As measured, Cu2GeSe3 (Cc) has a formation enthalpy of -170 kJ/mol (at 298 K, by electromotive force measurements). Calculations on copper germanium selenide (Cu2GeSe3) (I-4m2, No. 119) with DFT (r2SCAN) yield a formation energy from the elements of -0.19 eV per atom.